{"compound": "Al3Ga4Sb7", "space_group": "#1", "system": "Zn_{Al} (site 1 of 2), 1 in every 6 substituted", "method": "PBEsol", "calculated maximum gap around the Fermi energy [eV]": 0.556, "calculated gap between the highest occupied and lowest unoccupied levels [eV]": 0.000}
{"compound": "hexagonal LiO", "space_group": "#194", "system": "Au_{Li} (site 2 of 2), doped with 6.25% gold", "method": "HSE03", "calculated maximum gap around the Fermi energy [eV]": 3.607, "calculated gap between the highest occupied and lowest unoccupied levels [eV]": 3.607, "measured": "undoped LiO (P63/mmc): optical gap = 3.0 eV (powder, 295 K, UV/Vis diffuse reflectance)"}
{"compound": "AcHBrI", "space_group": "#160", "system": "S_{Br}, 1 in every 7 substituted", "method": "MS-B86bl", "calculated maximum gap around the Fermi energy [eV]": 3.796, "calculated gap between the highest occupied and lowest unoccupied levels [eV]": 0.378}
{"compound": "rhombohedral double perovskite TaBiBa2O6", "method": "r²SCANh", "calculated maximum gap around the Fermi energy [eV]": 3.572, "calculated gap between the highest occupied and lowest unoccupied levels [eV]": 3.572, "measured": "TaBiBa2O6 (R-3): band gap = 3.2 eV (film, 40 nm, optical absorption)"}
{"compound": "AlSCl", "space_group": "#11", "method": "RS-DDH", "calculated maximum gap around the Fermi energy [eV]": 6.070, "calculated gap between the highest occupied and lowest unoccupied levels [eV]": 6.070}
{"compound": "ordered Rb0.75K0.25H", "space_group": "#221", "system": "F_{H} (next to 2 K and 4 Rb), 1 in every 16 substituted", "method": "r²SCAN", "calculated maximum gap around the Fermi energy [eV]": 3.124, "calculated gap between the highest occupied and lowest unoccupied levels [eV]": 3.124}
{"compound": "In2ZnS2Se2", "space_group": "#1", "method": "r²SCAN+D4", "calculated maximum gap around the Fermi energy [eV]": 1.683, "calculated gap between the highest occupied and lowest unoccupied levels [eV]": 1.683}
{"compound": "MnTiF6", "space_group": "R-3", "method": "DD-r²SCANH", "calculated maximum gap around the Fermi energy [eV]": 5.386, "calculated gap between the highest occupied and lowest unoccupied levels [eV]": 5.386, "maximum site-projected spin moment [Bohr magnetons]": 4.487}
{"compound": "quartz-type GeO2", "system": "Li_{Ge}, 1 in every 9 substituted", "method": "DD-r²SCANH", "remark": "doubtful", "calculated maximum gap around the Fermi energy [eV]": 4.048, "measured": "undoped GeO2 (hexagonal, quartz type, P3121): band gap = 6.6 eV"}
{"compound": "ZrBaO3", "space_group": "#140", "system": "Ge_{O} (4-fold site), 1 in every 24 substituted", "method": "revM11", "remark": "doubtful", "calculated maximum gap around the Fermi energy [eV]": 6.697, "measured": "undoped ZrBaO3 (Pm-3m): band gap = 5.02 eV (powder, diffuse reflectance)"}
{"compound": "K2WO3S", "space_group": "C2/m", "method": "DD-r²SCANH", "calculated maximum gap around the Fermi energy [eV]": 6.423, "calculated gap between the highest occupied and lowest unoccupied levels [eV]": 6.423}
{"compound": "Bi2Sr2O2S3", "space_group": "#12", "system": "Sb_{S} (10-fold site), 1 in every 9 substituted", "method": "N12", "calculated maximum gap around the Fermi energy [eV]": 1.357, "calculated gap between the highest occupied and lowest unoccupied levels [eV]": 0.000}
{"compound": "SeO2", "space_group": "#19", "system": "S_{Se}, 1 in every 8 substituted", "method": "DD-r²SCANH", "calculated maximum gap around the Fermi energy [eV]": 5.676, "calculated gap between the highest occupied and lowest unoccupied levels [eV]": 5.676}
{"compound": "cubic ZnO2", "system": "Mg_{Zn}, doped with 6.25% magnesium", "method": "r²SCAN", "calculated maximum gap around the Fermi energy [eV]": 2.942, "calculated gap between the highest occupied and lowest unoccupied levels [eV]": 2.942, "measured": "ZnO2 (Pa-3): band gap = 4.6 eV (nanostructure, optical absorption)"}
{"compound": "ZnAl2SnO6", "space_group": "R3", "method": "LDA", "calculated maximum gap around the Fermi energy [eV]": 2.684, "calculated gap between the highest occupied and lowest unoccupied levels [eV]": 2.684}
{"compound": "paratellurite (TeO2)", "system": "Bi_{Te}, 1 in every 8 substituted", "method": "PBEsol", "calculated maximum gap around the Fermi energy [eV]": 2.518, "calculated gap between the highest occupied and lowest unoccupied levels [eV]": 0.000, "measured": "TeO2 (P41212): optical gap = 3.69 eV (from a Tauc plot for an indirect gap, at room temperature, by diffuse reflectance, on a powder)"}